First-principles data

LaLuCo2Si2 (space group Imma) by rev-vdW-DF2 (remark: doubtful: it includes the strain energy of another functional's geometry) → energy of mixing ΔE_mix (reference states: LaCoSi and LuCoSi, both in space group P4/nmm) 28.80 meV per atom
Sn3O4 (space group P21/c), +3.6% biaxial (100) strain at constant perpendicular cell length by r2SCAN+rVV10 → average nearest-neighbor distance 2.079 Å, shortest bond length from O to its first coordination sphere 2.055 Å, distance from oxygen to the furthest atom in its first coordination sphere 2.136 Å
LiAlS2 (space group I-42d) by EV93 → average high-frequency dielectric constant 3.963, directionally averaged long-wavelength refractive index 1.991, optical birefringence (extraordinary minus ordinary) 0.033
AlZr (space group P4/nmm) by SCAN+rVV10 (remark: doubtful: it includes the strain energy of another functional's geometry) → E_form -0.24 eV/atom; vs experiment: AlZr (Cmcm): formation enthalpy = -106 kJ/mol (Knudsen effusion)